DFT results

- TiWAl6 (Cmmm): PET-MAD-S 1.6 (machine-learned potential) (remark: without LO-TO splitting) highest phonon wavenumber at q = 0 (without LO–TO splitting) 403 cm-1
- WC-type molybdenum mononitride (P-6m2, no. 187), +3% isotropic strain within the (0001) plane: DFT-PBEsol (remark: without LO-TO splitting) highest phonon wavenumber at q = 0 (without LO–TO splitting) 470 cm-1
- Ti7Ag3Al4 (P4mm, no. 99): EAM (force field) (remark: without LO-TO splitting) highest phonon wavenumber at q = 0 (without LO–TO splitting) 282 cm-1
- SnGeBi2Te5 (R3m, no. 160): optB88-vdW (remark: without LO-TO splitting) highest phonon wavenumber at q = 0 (without LO–TO splitting) 166 cm-1
- B2 ScRu (Pm-3m), -3.6% uniaxial strain along [001], other dimensions held: MACE-MPA-0 (machine-learned potential) (remark: without LO-TO splitting) highest phonon wavenumber at q = 0 (without LO–TO splitting) 184 cm-1
- LuF3 (lutetium fluoride) (P-3m1, no. 164), under uniaxial strain of -3.6% in the [0001] direction, other dimensions fixed: SevenNet-0 (machine-learned potential) (remark: without LO-TO splitting) highest phonon wavenumber at q = 0 (without LO–TO splitting) 521 cm-1; vs expt.: unstrained LuF3 (Pnma): highest zone-centre phonon 528 cm⁻¹ (295 K, polarized Raman)
- FeCoPdNi (Pmmm, no. 47): DFT-PBEsol (remark: without LO-TO splitting) highest phonon wavenumber at q = 0 (without LO–TO splitting) 265 cm-1
- In10GaSn (C2, no. 5): MACE-MPA-0 (machine-learned potential) (remark: without LO-TO splitting) highest phonon wavenumber at q = 0 (without LO–TO splitting) 108 cm-1
- PtTe2 (platinum ditelluride), freestanding sheet: DFT-PBE (remark: without LO-TO splitting) highest phonon wavenumber at q = 0 (without LO–TO splitting) 175 cm-1
- Ni4InGe (P-6m2, no. 187): PET-OMat-S (machine-learned potential) (remark: without LO-TO splitting) highest phonon wavenumber at q = 0 (without LO–TO splitting) 287 cm-1
- rock-salt aluminum nitride, uniaxially strained by +1% along [111]: MEAM (force field) (remark: without LO-TO splitting) highest phonon wavenumber at q = 0 (without LO–TO splitting) 438 cm-1; vs expt.: AlN (F-43m): highest zone-centre phonon 646 cm⁻¹ (film, infrared spectroscopic ellipsometry)
- Pd2CuAg (C2/m, no. 12): DFT-PBE (remark: without LO-TO splitting) highest phonon wavenumber at q = 0 (without LO–TO splitting) 211 cm-1